Computed values

* D022 niobium trialuminide (space group I4/mmm, No. 139), Ta dopant on a Nb site (Ta_{Nb}), 1 in every 9 substituted: PBEsol a 3.825 Å, cell length c 8.556 Å, ⟨d⟩ from the doped site to its 12 NNs 2.814 Å, volume change per atom -0.050 %
* strontium platinum germanide (SrPtGe3) (space group I4mm, No. 107): PBEsol a 4.482 Å, cell length c 10.10 Å; vs experimental value: a = 4.486, c = 10.136 Å (X-ray powder diffraction)
* LiPdGa2 intermetallic (space group Fm-3m, No. 225), Au dopant on a Pd site (Au_{Pd}), 1 in every 8 substituted: PBEsol a 6.121 Å, ⟨d⟩ from the doped site to its 8 NNs 2.716 Å, volume change per atom 1.212 %
* BaLaGaO4 (space group P212121), Ge substituting for Ga, 1 in 4: PBE a 5.970 Å, cell length b 7.295 Å, cell length c 10.12 Å, ⟨d⟩ from the doped site to its 4 NNs 1.917 Å, volume change per atom -0.351 %
* HfWO4 (space group P21): PBE a 5.080 Å, cell length b 5.041 Å, cell length c 5.328 Å, density ρ 10.62 g/cm3, mean nearest-neighbour distance 2.069 Å, β (conventional cell) 102.2 °
* Ba2ZrTiO6 (space group Pmm2): PBE a 4.148 Å, cell length b 8.197 Å, cell length c 4.229 Å, density ρ 5.888 g/cm3, mean nearest-neighbour distance 2.158 Å, avg. distance from Ba to its 12 NNs 2.942 Å
* ice VIII (dihydrogen monoxide) (space group I41/amd, No. 141): PBE+D3(BJ) (remark: doubtful) a 4.699 Å, cell length c 6.770 Å; vs experimental value: a = 4.8, c = 6.99 Å (ice VIII, 110 K, metastable at atmospheric pressure)
* Al4SbAs3 (space group P-43m): PBEsol a 5.804 Å
* antifluorite dimagnesium germanide, Sb dopant on a Ge site (Sb_{Ge}), 1 in every 8 substituted: PBEsol a 6.409 Å, ⟨d⟩ from the doped site to its 8 NNs 2.927 Å, volume change per atom 2.301 %
* chalcopyrite magnesium germanium diphosphide: PBE a 5.801 Å, cell length c 10.76 Å
* Al2GaB2N5 (space group R3m, No. 160), Si dopant on a B site (Si_{B}) (site 2 of 2), 12.5% Si doping: PBEsol a 2.939 Å, cell length c 36.13 Å, average distance from the dopant atom to the nearest neighboring atom 1.755 Å, volume change per atom 2.029 %
* tin platinum selenide (Sn3PtSe8) (space group P2/m, No. 10): r2SCAN+D3(BJ) a 6.568 Å, cell length b 3.802 Å, cell length c 12.03 Å